Calculated properties

| Compound | Space group | System | expt. | Theory | Result |
|---|---|---|---|---|---|
| Ga3AlSbAs3 | Pm | - | - | r2SCAN meta-GGA | lattice constant a 6.724 Å; lattice constant b 4.083 Å; lattice constant c 7.062 Å; density 4.991 g/cm³; mean distance to the nearest neighbour 2.477 Å; β of the conventional cell 90.01 ° |
| Mn<sub>2</sub>CoSn | F-43m | +2% biaxial strain in the (111) plane | unstrained Mn2CoSn (F-43m): a = 6.059 Å (polycrystal, powder XRD) | r2SCAN meta-GGA | lattice constant a 6.262 Å; density 7.782 g/cm³; mean distance to the nearest neighbour 2.631 Å; shortest distance from Sn to its first shell of neighbours 2.663 Å; longest distance from Sn to its first shell of neighbours 2.728 Å; strain normal to the (111) plane -1.214 % |